r²SCAN+D4 run on Ag₂SiSeTe₂ (Cmc2₁, #36), (010)-oriented surface, 11.1 Å thick film finished: calculated bandgap energy = 1.11 eV
LDA run on MgCdSe2 (R-3m), (11-20) surface, 5.9 Å film finished: calculated bandgap energy = 0.00 eV
HSE06+D3 run on mercuric bromide (P-3m1, #164) finished: calculated bandgap energy = 2.70 eV; vs expt.: HgBr2 (Cmc21): band gap = 3.3 eV
HSE06 run on Ba₄Au₃ (P-1, #2) finished: calculated bandgap energy = 0.00 eV
HSE06 run on CsNaPo (P4/nmm, #129), (100)-oriented surface, 13.4 Å thick film finished: calculated bandgap energy = 1.95 eV
PBE0@PBE run on tetragonal hafnia, (100)-oriented surface, 3.6 Å thick film (remark: doubtful: the cells may differ in a second way, such as a distortion that only some of them made, so their differences needn't come from the stated change) finished: calculated bandgap energy = 6.30 eV; vs expt.: HfO2 (phase not stated): band gap = 6.0 eV (gate dielectric)
rMS-RPBEl run on Ir6Al2B (Fm-3m), (111) surface, 4.5 Å film finished: calculated bandgap energy = 0.00 eV
PBEsol run on Ta₃Nb₄Rh, (110)-oriented film, around 9 angstroms thick, outermost niobium swapped out for vanadium finished: calculated bandgap energy = 0.00 eV
r2SCAN run on Nb₂MoNi (P4/mmm, #123) finished: calculated bandgap energy = 0.00 eV
LDA run on CoCuAl (P21/m), (100) surface, 3.8 Å film finished: calculated bandgap energy = 0.00 eV
HSE06 run on Ni4Fe4CoPd5 (Pm) finished: calculated bandgap energy = 0.00 eV
HSE06 run on LaFe₂Si (R3m, #160), (11-20)-oriented surface, 3.9 Å thick film finished: calculated bandgap energy = 0.00 eV
N12 run on ordered LaTe₀.₇₅S₀.₂₅ (R-3m, #166), (11-20)-oriented surface, 10.9 Å thick film finished: calculated bandgap energy = 0.00 eV
HSE06 run on Pt₂Pd₈Sn (C2/m, #12), (001)-oriented surface, 17.8 Å thick film finished: calculated bandgap energy = 0.00 eV
HSEsol run on potassium tetrachloroferrate(III) (P2₁/c, #14) finished: calculated bandgap energy = 3.59 eV
PBEsol run on TbIr2Si2 (I4/mmm) finished: calculated bandgap energy = 0.00 eV
HSE06 run on MgLaCu2Al (I-4m2), (100) surface, 8.3 Å film finished: calculated bandgap energy = 0.00 eV
HISS run on Ta₅Sb (P2/m, #10) finished: calculated bandgap energy = 0.00 eV
r²SCAN+rVV10 run on LaFeCoB₂ (I-4m2, #119), (100)-oriented surface, 7.3 Å thick film finished: calculated bandgap energy = 0.00 eV
evGW@r²SCAN run on CdSiP2 (I-42d) finished: calculated bandgap energy = 2.00 eV; vs expt.: band gap = 2.2 eV (chalcopyrite, 298 K)
HSE06 run on Nb₅Mo₄Ru (P4/mmm, #123), (101)-oriented surface, 12.5 Å thick film finished: calculated bandgap energy = 0.00 eV
PBEsol run on BaPt₄In₆ (I-42m, #121) finished: calculated bandgap energy = 0.00 eV
HSE06 run on Y2Fe3Al (P63/mmc), (10-10) surface, 4.5 Å film finished: calculated bandgap energy = 0.00 eV
HSE06 run on Co₃Ga₂Al (P4/mmm, #123), (110)-oriented surface, 6.0 Å thick film finished: calculated bandgap energy = 0.00 eV
MS1 run on Pb2SnSTe2 (P3m1), (11-20) surface, 4.4 Å film finished: calculated bandgap energy = 1.43 eV
HISS run on BaCaCdAs₂ (Cmc2₁, #36), (010)-oriented surface, 8.8 Å thick film finished: calculated bandgap energy = 1.22 eV
r2SCAN run on ZrTiCo₂Ni₂Zn₂ (P-4m2, #115) finished: calculated bandgap energy = 0.00 eV
HSE06 run on MgZn₂Se₂Te (Cm, #8) finished: calculated bandgap energy = 2.41 eV
HSE06 run on OsRu₂Pd₄ (C2/m, #12) finished: calculated bandgap energy = 0.00 eV
PBEsol+DMFT run on FeRh₂Pt (I-4m2, #119) finished: calculated bandgap energy = 0.00 eV
r²SCAN+SOC run on Nb₈Ru (I4/mmm, #139) finished: calculated bandgap energy = 0.00 eV
HSE06 run on CuInSn (R-3m, #166) finished: calculated bandgap energy = 0.00 eV